DFT results

Compound; Space group; System; measured; Theory; Remark; Cell volume per atom [Å³/atom]
trigonal Sn4Ge7Si; P3m1; +0.8% equibiaxial strain in (0001); -; PET-OMAD-S (machine-learned potential); -; 26.5
W6PtCu; Pm-3; -; -; PET-OMat-S (machine-learned potential); -; 15.6
AgCuS; Cmcm; -1.5% biaxial strain in the (001) plane; unstrained AgCuS (Cmcm): volume = 18.00 Å³/atom (diffraction); PBEsol; doubtful: it relaxed to a cell whose proportions differ from the given one's by over 8%; 16.8
monoclinic Nb3Ta2N5; C2/m; -; -; AM05; -; 10.5